DFT results

With DFT-r2SCAN, we obtain for ScAl₂B₆ in P6/mmm a shear modulus of 149 GPa, a Young's modulus of 358 GPa, a Poisson ratio of 0.20, a density of 3.38 g/cm³, a hydrostatic bulk modulus of 192 GPa and a universal anisotropy index of 1.3.
With r2SCAN+rVV10, we obtain for Ca2LaScSe4 in P2/m a plasma frequency of 3.59 eV, a rms Fermi velocity of 5.09 ×10⁵ m/s, a resistivity times mean free path of 20.6 ×10⁻¹⁶ Ω m², a lowest plasma frequency of 2.99 eV, a highest plasma frequency of 3.95 eV and a resistivity times mean free path along best axis of 17.3 ×10⁻¹⁶ Ω m².
Calculations on La3HfP4 in Cmmm with DFT-r2SCAN yield a permittivity at 633 nm (ε1) of 9.4 and a permittivity at 633 nm (ε2) of 8.5.
With r2SCAN+rVV10 shifted to the HSE06 gap, we obtain for Tl₂O in R-3m a computed onset above band gap of 0.24 eV, an onset of direct absorption at 10 per μm of 1.29 eV, a direct absorption at 589 nm of 29 per μm and an efficiency of an ideal solar cell 0.5 μm thick by direct absorption of 24.5 %.
Calculations on Fr(O₂)₄ in Immm with DFT-r2SCAN yield an electrons per atom (filled shells, O 2p) of 3.9 and a band centre from the valence band top (filled shells, O 2p) of -6.10 eV.
Calculations on L21 Ru₂FeSn with DFT-r2SCAN yield a shear modulus of 101 GPa, a Young's modulus of 263 GPa, a Poisson ratio of 0.30, a density of 10.6 g/cm³, a hydrostatic bulk modulus of 219 GPa and a universal anisotropy index of 0.30.
Calculations on Na₃Sc₂PuS₆ in C2/m with DFT-r2SCAN yield a nearest neighbours (Sc–S) of 2.62 Å, a nearest neighbours (Pu–S) of 2.76 Å and a nearest neighbours (Na–S) of 2.80 Å.
Calculations on dolomite-type BaSn(BO₃)₂ with DFT-r2SCAN yield a gap slope with pressure of 74.7 meV/GPa, a computed gap slope with log volume of -7.31 eV, a computed least direct gap slope with log volume of -6.04 eV and a hydrostatic bulk modulus of 97.8 GPa.
With DFT-r2SCAN, we obtain for Cu₂MnTe₂ in F-43m a computed least direct gap slope with log volume of 0.65 eV, a log moment slope with log volume of 0.21 and a hydrostatic bulk modulus of 63.8 GPa.
Calculations on BaBiSbO₆ in P-31c with DFT-HSE06 yield a computed least direct gap of 3.38 eV, a computed band gap with spin-orbit coupling of 3.38 eV and a computed least direct gap with spin-orbit coupling of 3.38 eV.
With DFT-HSE06, we obtain for MnSnF6 in P312 a computed least direct gap of 4.27 eV and a computed band gap with spin-orbit coupling of 4.21 eV.
Calculations on GdN in Fm-3m with DFT-r2SCAN yield a site moments (Gd) of 6.93 μB and a site moments (N) of -0.14 μB. Experimentally, GdN (Fm-3m) has an ordered moment of 7 μB (film, 79.4 nm, for Gd, SQUID saturation magnetisation).